First-principles data

Calculations on wurtzite ZnSe (space group P63mc) with MS2 yield a mean electron effective mass of 0.12 electron masses. Experiment gives ZnSe (cubic, F-43m) an electron mass of 0.16 m_e.

Calculations on LaAuGe (space group P63mc) (at 0.5 GPa) with r2SCAN yield a volume of 24 Å³ per atom. Experiment gives LaAuGe (P63mc) at ambient pressure a volume of 23.45 Å³/atom (diffraction).